When monoclinic Rb₃Cs₃H₃Br₂Cl [Cm] is calculated with DFT (PBEsol), the me* is 0.48 mₑ.
Experiment gives YTaO4 (P2/c) a volume of 12.22 Å³/atom (diffraction). When M-YTaO4 [C2/c] is calculated with r²SCAN+SOC, the mean atomic volume is 12 Å^3/atom.
We ran DFT (PBEsol) on tetragonal InPdNi₂ [P4/mmm] and found that its bulk elastic modulus is 174 GPa.
We ran HSE06 hybrid DFT on orthorhombic InLuYF₇ [Amm2] and found that its computed smallest direct gap is 5.654 eV.
We ran PET-MAD-S 1.6+D3(BJ) (machine-learned potential) on Na2AgCuTe2 [P-6m2] and found that its second-order elastic constant C44 is 10.97 GPa, its Poisson's ratio (Voigt–Reuss–Hill average) is 0.289, its longitudinal sound velocity vl (polycrystalline) is 3.290 km/s, its polycrystalline shear wave velocity is 1.791 km/s and its Debye temperature from elastic wave velocities is 205.3 K.
We ran PBEsol+DMFT on tetragonal Ru₂SrSiP [I4mm] and found that its computed bandgap is 0.0 eV.
When TaIr [P4/mmm] (+0.5% uniaxial strain along [100]) is calculated with r2SCAN meta-GGA, the lowest Γ-point phonon frequency excluding acoustic modes (imaginary reported as negative) is 123.4 cm-1.
We ran SCAN0 on monoclinic V₂SrO₆ [C2/m] and found that its computed bandgap is 5.5 eV.
When monoclinic Na₂KPOS₃ [Cm] (external pressure of 1 GPa) is calculated with r2SCAN meta-GGA (remark: without LO-TO splitting), the ω_max(Γ) is 1026 cm-1.
We ran HSE06 hybrid DFT on orthorhombic AgPdO₂ [Pmmm] (biaxial ε∥ = +2%, (001) plane) (remark: without LO-TO splitting) and found that its ω_max(Γ) is 561 cm-1.
We ran MS1 on monoclinic AuCsF₅ [C2/m] and found that its average DOS within approximately ±0.2 eV of the Fermi level is 0.059 states/eV per atom.
When trigonal Hg₂BeTe₃ [P3m1] is calculated with PET-MAD-S 1.6 (machine-learned potential), the formation energy per atom is -0.2 eV atom⁻¹.
We ran MACE-MPA-0 (machine-learned potential) on orthorhombic TiZr₂TaN₄ [Cmmm] (remark: without LO-TO splitting) and found that its ω_max(Γ) is 539 cm-1.
When hexagonal MgBaSe₂ [P6₃/mmc] is calculated with SG4, the Hill shear modulus is 24.27 GPa, the polycrystalline Young's modulus (Hill) is 62.56 GPa, the second-order elastic constant C11 is 74.00 GPa, the second-order elastic constant C12 is 36.18 GPa and the second-order elastic constant C13 is 32.29 GPa.
When rhombohedral AlInMgO₄ [R3m] is calculated with mBJ, the me* is 0.42 mₑ.
When FeSe [P63/mmc] is calculated with MACE-MPA-0 (machine-learned potential), the lowest Γ-point phonon frequency excluding acoustic modes (imaginary reported as negative) is -32.14 cm-1.
When rhombohedral MgCN₂ [R3̄m] is calculated with PET-MAD-S 1.6 (machine-learned potential), the average κL at room temperature is 24.95 W/(m K), the κph(300 K) perpendicular to the c axis is 23.17 W/(m K), the phonon thermal conductivity along the c-axis at room temperature is 28.51 W/(m K) and the average lattice thermal conductivity of the isotopically pure crystal at room temperature is 25.92 W/(m K).
We ran BEEF-vdW on rhombohedral TiScP₂ [R3̄m] (external pressure of 15 GPa) and found that its computed bandgap is 0.0 eV.
When unstrained BiIn (P4/nmm) is measured, the volume is 29.88 Å³/atom (diffraction). When tetragonal BiIn [P4/nmm] (biaxial ε∥ = +1.6%, (001) plane) is calculated with DFT (PBEsol), the mean atomic volume is 29 Å^3/atom.
We ran HSE06 hybrid DFT on AlZr3Ti2 [P4/mmm] and found that its average DOS within approximately ±0.2 eV of the Fermi level is 0.991 states/eV per atom, its Hill shear modulus is 39.60 GPa, its polycrystalline Young's modulus (Hill) is 105.4 GPa, its second-order elastic constant C11 is 167.3 GPa, its second-order elastic constant C12 is 42.11 GPa and its second-order elastic constant C13 is 96.63 GPa.
We ran r2SCAN meta-GGA on TiHfZr2 [P4/mmm] (on the lattice of ScHfZr2) and found that its average DOS within approximately ±0.2 eV of the Fermi level is 1.632 states/eV per atom, its mean carrier speed at the Fermi energy is 3.435 10⁵ m/s, its direction-averaged Drude plasma frequency is 5.250 eV, its bare in-plane plasma frequency ωp,ab is 5.311 eV, its bare c-axis plasma frequency ωp,c is 5.124 eV and its ρ × λ (directional average) is 7.170 10⁻¹⁶ Ω m².
When In2C3N6 [C2/m] (-1.5% uniaxial strain along [100]) is calculated with HSE06 hybrid DFT, the computed smallest direct gap is 2.995 eV.
We ran SevenNet-0 (machine-learned potential) on rhombohedral CaGeIn₄Se₈ [R3m] (in the CaGeIn₄S₈ lattice) (remark: doubtful: a control may not isolate what it is meant to, or may not be quite as described) and found that its lowest Γ-point phonon frequency excluding acoustic modes (imaginary reported as negative) is 13.48 cm-1.
We ran DFT (PBEsol) on rhombohedral Hg₅Se₄Te [R3m] (+1.2% strain applied along the [0001] axis) (remark: without LO-TO splitting) and found that its ω_max(Γ) is 172 cm-1.